Task: estimate the DFT-PBE result for PtCoAl (P3m1, No. 156) (remark: doubtful).
Answer: resistivity times mean free path, ρλ (along c) 22.44 10⁻¹⁶ Ω m²

Task: estimate the DFT (LDA) result for SiC (P63/mmc).
Answer: density of states within about 0.2 eV of the Fermi level 0.124 states/eV per atom

Q: What does DFT-PBEsol give for SnSi3O8 (C2, No. 5) (+1.5% (001) biaxial strain)?
A: The volume is 16.1 Å³/atom.

Q: What does DFT (LDA) give for Ga2AlP3 (Imm2)?
A: The volume is 20.0 Å³/atom.

Q: What does DFT-r2SCAN give for AgInW2O8 (P2/c) (-2.4% biaxial strain in the (001) plane)?
A: The volume is 12.3 Å³/atom.
When unstrained AgInW2O8 (P2/c) is measured, the volume is 12.95 Å³/atom (diffraction).

Task: estimate the DFT-PBE result for Ta3SbO10 (Pm, No. 6).
Answer: hole mass (harmonic mean over directions) 2.258 m_e

Task: estimate the DFT-PBEsol result for Li2MnF6 (P42/mnm, No. 136) (-0.8% (001) biaxial strain).
Answer: volume 10.1 Å³/atom
In the lab, unstrained Li2MnF6 (P-3m1) shows a volume of 10.44 Å³/atom (diffraction).

Q: What does DFT-PBEsol give for B4P2AsSb (Cm, No. 8)?
A: The bulk modulus is 141 GPa.

Q: What does PBE+D3(BJ) give for MoNbS2Se2 (P-6m2) (on the lattice of MoReS2Se2)?
A: The density of states within about 0.2 eV of the Fermi level is 0.666 states/eV per atom.

Q: What does RPBE give for tetragonal WO3 (P4/ncc, No. 130)?
A: The calculated smallest direct gap is 0.562 eV.
Experiment gives WO3 (P21/c) a smallest direct gap of 3.5 eV (direct optical gap, photoelectrochemical).

Q: What does PBE+U give for FeZn7Ge4O16 (P-1, No. 2)?
A: The largest spin moment on one atom is 3.750 μB.

Task: estimate the DFT-r2SCAN result for a sheet of NbCoTe2.
Answer: work function 4.56 eV

Task: estimate the LDA (VWN) result for MoAsI (P-6m2, No. 187).
Answer: density of states within about 0.2 eV of the Fermi level 0.934 states/eV per atom

Q: What does PET-OMat-S (machine-learned potential) give for FeNi3B4 (Pm, No. 6)?
A: The energy of formation is -0.27 eV/atom.

Task: estimate the PET-OMat-S (machine-learned potential) result for W3MoO12 (P4, No. 75) (-3% (100) biaxial strain) (remark: without LO-TO splitting).
Answer: top optical phonon 1050 cm-1

Q: What does DFT-PBE give for Mo (Im-3m, No. 229)?
A: The elastic constant C44 is 100.9 GPa.
Experimentally, it has a C44 of 109.2 GPa (bcc, 298 K).

Task: estimate the SevenNet-l3i5+D3(BJ) (machine-learned potential) result for TiSiO4 (P2, No. 3).
Answer: volume 15.3 Å³/atom

Task: estimate the DFT-PBE result for CaMgNb2P4 (P4/mmm, No. 123) (lattice parameters set to CaMgTi2P4 values).
Answer: calculated band gap 0.00 eV

Q: What does MACE-MPA-0 (machine-learned potential) give for Au5Ga (R32, No. 155) (+2% (11-20) biaxial strain)?
A: The energy relative to the unstrained cell is 1.188 meV/atom and the mean in-plane stress, positive in tension is 0.569 GPa.

Task: estimate the DFT-PBEsol result for ZnGePAs (R3m).
Answer: density of states within about 0.2 eV of the Fermi level 0.229 states/eV per atom and mean Fermi velocity 4.426 10⁵ m/s

Task: estimate the SevenNet-l3i5 (machine-learned potential) result for Ni4GeSi3 (Pm, No. 6) (+2.4% (010) biaxial strain).
Answer: volume 12.6 Å³/atom

Task: estimate the MACE-MPA-0 (machine-learned potential) result for CaTaB4C4 (P4/m, No. 83).
Answer: volume 9.0 Å³/atom

Q: What does rVV10 give for CoPbH3 (Cmcm, No. 63) (pressure: 2 GPa)?
A: The density of states within about 0.2 eV of the Fermi level is 0.432 states/eV per atom.

Task: estimate the PBE+U result for TiSi2O6 (C222, No. 21).
Answer: volume 16.0 Å³/atom